Calculated properties

DFT (PBEsol) run on CdSiO3 in C2/m finished: V/N = 10 Å3/atom; vs experimental value: CdSiO3 (P21/c): volume = 12.62 Å³/atom (293 K, diffraction)